Compound & Symmetry & System & Functional & Mean atomic volume [Å³ per atom] & measured \\
\hline
Al3C2N3 & R3m, #160 & - & GGA-PBE & 9.5 & - \\
Be3B8 & P-43m & no spin & GGA-PBE & 6.9 & - \\
Fe3CoPt2 & P-3m1 & - & GGA-PBE & 13.5 & - \\
YbMgIn & P-62m & - & r²SCAN & 26.1 & - \\
zinc arsenide & P4_2/nmc, #137 & - & HSE & 20.6 & Zn3As2 (Pn-3m): volume = 19.61 Å³/atom (diffraction) \\
ScNi4In & F-43m & - & r²SCAN & 13.3 & - \\
Fe8Sr3Ge2As6 & Cmm2, #35 & - & r²SCAN & 20.7 & - \\
Br2O5 & P21/c & - & r2SCAN+rVV10 & 15.7 & - \\
TaCl4 & Immm & - & GGA-PBE & 31.6 & TaCl4 (C2/m): volume = 24.57 Å³/atom (diffraction) \\
CuC2O4·2H2O & C2/m, #12 & - & r2SCAN+rVV10 & 10.0 & - \\
Ir2CoW & Cmcm, #63 & - & r²SCAN & 13.7 & - \\
SrYMnFeO6 & P-1 & - & r2SCAN+U & 11.2 & - \\
NiMn12Cl24F2 & P-3 & - & r2SCAN+U & 22.5 & - \\
VHf2N3 & P-3m1, #164 & - & r²SCAN & 10.9 & - \\
Cu4Cs5O9 & Immm, #71 & - & r²SCAN & 22.7 & - \\
ordered Cd0.25Zn0.75Se & P-43m, #215 & - & r²SCAN & 24.2 & - \\
calcium nitride & P-3m1, #164 & - & r2SCAN+rVV10 & 16.9 & - \\
Cu3Fe2Te2O12 & P1 & - & r²SCAN & 10.7 & - \\
FeScO3 & R-3 & - & r2SCAN+U & 11.0 & - \\
Ni3BaP3 & Pm-3n, #223 & - & r²SCAN & 17.3 & - \\
AuAc3O6 & P2/m & - & r²SCAN & 17.0 & - \\
AgBa2LiP2 & P-6m2, #187 & - & HSE & 25.8 & - \\
IrRh6B3 & P6_3mc, #186 & - & r²SCAN & 11.6 & - \\
Sn3Co2Cs2O10 & C2/m, #12 & - & r²SCAN & 13.2 & - \\